Simulation summary

TcFeF6 (space group No. 148) by r²SCAN => maximum local magnetic moment 3.50 μB, net magnetization 0.00 T
chromium(II,III) fluoride (Cr2F5) (space group No. 12) by r²SCAN+U => maximum local magnetic moment 2.93 μB, net magnetization 0.00 T, energetic preference for ferromagnetism over the lowest-lying alternative ordering -57 meV per magnetic atom; vs experiment: Cr2F5 (C2/c): ordered moment = 3.59 μB (for Cr, 2 K, neutron powder diffraction)
MnRuBr6 (space group P312) by r²SCAN+U+rVV10 => maximum local magnetic moment 4.44 μB, net magnetization 0.16 T, energetic preference for ferromagnetism over the lowest-lying alternative ordering -42 meV per magnetic atom
SnCo4MnHf2 (space group No. 227) by r²SCAN => maximum local magnetic moment 3.57 μB, net magnetization 0.71 T, absolute spin polarisation at the Fermi level 100 %, energetic preference for ferromagnetism over the lowest-lying alternative ordering 70 meV per magnetic atom
Fe3Cu4Cs4S8 (space group No. 23) by r²SCAN => maximum local magnetic moment 3.39 μB, net magnetization 0.11 T, energetic preference for ferromagnetism over the lowest-lying alternative ordering -142 meV per magnetic atom
CrAlNaF6 (space group No. 7) by GGA-PBEsol (remark: the magnetic order is undecided) => maximum local magnetic moment 3.06 μB, net magnetization 0.44 T, energetic preference for ferromagnetism over the lowest-lying alternative ordering 0.0 meV per magnetic atom
CrRbCl3 (space group No. 63) by HSE => maximum local magnetic moment 3.44 μB, net magnetization 0.00 T, energetic preference for ferromagnetism over the lowest-lying alternative ordering -53 meV per magnetic atom
Ru2USi2 (space group No. 139) by GGA-PBE => maximum local magnetic moment 1.82 μB, net magnetization 0.00 T, absolute spin polarisation at the Fermi level 0.0 %, energetic preference for ferromagnetism over the lowest-lying alternative ordering -16 meV per magnetic atom; vs experiment: ordered moment = 0.03 μB (CeCu2Si2 type, for U)
iron phosphate (FePO4) (space group No. 21) by r²SCAN (remark: the magnetic order is undecided) => maximum local magnetic moment 3.77 μB, net magnetization 0.00 T, energetic preference for ferromagnetism over the lowest-lying alternative ordering -29.1 meV per magnetic atom; vs experiment: FePO4 (Pnma): ordered moment = 4.15 μB (for Fe, at 2 K, by neutron diffraction, on a powder)
MnCrSi2O6 (space group C2/c) by r²SCAN+U+rVV10 => maximum local magnetic moment 4.22 μB, net magnetization 0.00 T, energetic preference for ferromagnetism over the lowest-lying alternative ordering -20.5 meV per magnetic atom
UOs2Si2 (space group I4/mmm) by r²SCAN => maximum local magnetic moment 2.14 μB, net magnetization 0.00 T, absolute spin polarisation at the Fermi level 0.0 %, energetic preference for ferromagnetism over the lowest-lying alternative ordering -5 meV per magnetic atom
CrCsCl4 (space group No. 15) by GGA-PBE => maximum local magnetic moment 2.63 μB, net magnetization 0.15 T, energetic preference for ferromagnetism over the lowest-lying alternative ordering 0.0 meV per magnetic atom